Calculated properties

Formula  Space group  Case  Theory  Remark  Result  measured
beta-Si3N4  -  (0001) slab, 5.8 Å thick layer  DFT-LDA  -  electron affinity 4.13 eV  Si3N4 (amorphous): electron affinity = 2.1 eV
WTiC2  R-3m, no. 166  V(W)[0] center, vs. pure elements, 28 atoms/cell  LAK  doubtful: it includes the strain energy of another functional's geometry  defect formation enthalpy ΔHf 2.48 eV  -
rhombohedral MoS2  -  2D form, 1 layer thick  HSE06@PBE  doubtful: the step to a band edge, which was taken from another method's bands, may not hold here  theoretical band gap 2.45 eV  -
chalcopyrite-type ZnSnP2  -  (110) slab, 6.0 Å thick layer  HSE06@PBE  -  theoretical Eg^dir 1.021 eV  bulk ZnSnP2 (I-42d): band gap = 1.66 eV (298 K, direct)
Ti2CO6  C222  -  MACE-MPA-0 (machine-learned potential)  -  formation energy from the elements -2.44 eV atom⁻¹  -
NiTi2  Fm-3m, no. 225  -  RPBE  -  mean density of states in a window of roughly ±0.4 eV centred on EF 1.536 states/eV per atom  -
BiSb3Te6  Cm, no. 8  -  PW91  doubtful: it includes the strain energy of another functional's geometry  formation energy from the elements -0.14 eV atom⁻¹  -
Bi2Sb2Se3Te3  Cm, no. 8  Te(i)[0] center, vs. pure elements, 30 atoms/cell  PBE+D3(BJ)  -  defect formation enthalpy ΔHf 2.18 eV  -
AlIn5P5As  P1, no. 1  -  PET-OMAD-S (machine-learned potential)  -  longitudinal wave speed cL in a polycrystal 4.774 km s⁻¹; shear sound speed (polycrystalline) 2.563 km s⁻¹; θD from the mean sound velocity 291.7 K  -
TiGeSi  C2/c, no. 15  (001) slab, 4.4 Å thick layer  DFT (PBE)  -  WF 3.86 eV  -
ordered Sn0.5Ge0.25Si0.25  R3m, no. 160  (11-20) slab, H-terminated 6.4 Å slab  DFT (PBEsol)  -  electron affinity 3.51 eV  -
In2GaAs3  P3m1, no. 156  (11-20) slab, 8.4 Å thick layer  HSE06+D3(BJ)  -  theoretical Eg^dir 1.636 eV  -
Ge  -  (001) slab, H-terminated 10.1 Å slab  DFT (PBE)  -  surface formation energy with respect to the bulk and H2 molecules 0.607 J/m^2  -
MnZnS2  -  (110) film, about 7 Å thick ({100} on the underlying cubic axes)  DFT-LDA  -  mean density of states in a window of roughly ±0.2 eV centred on EF 0.405 states/eV per atom; spin polarization around the Fermi energy -5.35 %; maximum spin magnetic moment on a single atom 3.805 Bohr magnetons  -
SiGeN2O  P21  -  HSE06 hybrid DFT  -  theoretical band gap 5.44 eV  -
Ni3Sb4  C2/m  -  r2SCAN meta-GGA  -  theoretical band gap 0.00 eV  -
K3Ag6Nb2PS12  I222, no. 23  -  DFT (PBE)  -  average distance from Nb to its 4 nearest neighbors 2.296 angstrom  -
Mg5Zn2Se7  Immm  -  r2SCAN meta-GGA  -  volume 20.0 Å³ per atom  -
BiSb3SeTe5  Cm, no. 8  V(Te)[0] center (site 3 of 5), simulation box of 30 atoms  PBE+D3(BJ)  -  average nearest-neighbor outward relaxation at the defect site -0.159 angstrom; greatest distance moved by any host atom 0.172 angstrom  -
B2 CoAl  -  -  DFT (PBEsol)  -  formation energy from the elements -0.63 eV atom⁻¹  formation enthalpy = -110 kJ/mol, or -0.56 eV/atom (thermochemical measurement)
Be5Fe2Al4  C2/m, no. 12  -  rSCAN  -  mean density of states in a window of roughly ±0.4 eV centred on EF 0.354 states/eV per atom  -
L12 Pd3Fe  -  (111) slab, 6.7 Å thick layer  DFT (PBE)  -  theoretical band gap 0.00 eV  bulk Pd3Fe (Pm-3m): band gap = 0 eV (a metal, no gap)
WMoSe3Te  P3m1, no. 156  Se(Te)[0] center, vs. pure elements, 24 atoms/cell  DFT-LDA  doubtful: it includes the strain energy of another functional's geometry  defect formation enthalpy ΔHf -0.72 eV  -
MnP-type NiSi  Pnma, no. 62  Sn(Si) center, site fraction 1/16  DFT (PBE)  -  mean density of states in a window of roughly ±0.4 eV centred on EF 0.298 states/eV per atom  -